Calculated properties

formula	space group	system	functional	remark	highest Γ-point phonon frequency [cm^-1]	expt.
CsIrTe2	R-3m, No. 166	uniaxial strain ε = +1.5% along [0001]	PBEsol	without LO-TO splitting	176	-
ZrSnS3Se	C2/m, No. 12	-	PBEsol	without LO-TO splitting	314	-
fluorite CaF2	-	uniaxial strain ε = +1% along [110]	PBEsol	without LO-TO splitting	320	unstrained CaF2 (fluorite, Fm-3m): highest zone-centre phonon = 323 cm⁻¹ (single crystal, 300 K, Raman spectroscopy)
ε-TiO	-	-	PBEsol	without LO-TO splitting	590	-